[hybrid DFT (HSE06)] monoclinic AgFeO₂ (C2/c, No. 15), (001) surface, 7.4-Å-thick slab (remark: doubtful): theoretical band gap = 2.24 eV [observed: bulk AgFeO2 (3-layer polytype, R-3m): optical gap 1.82 eV (powder, diffuse reflectance)]
[hybrid DFT (HSE06)] tetragonal YNi₂Al₂ (I4/mmm, No. 139), (100) surface, 4.0-Å-thick slab: theoretical band gap = 0.00 eV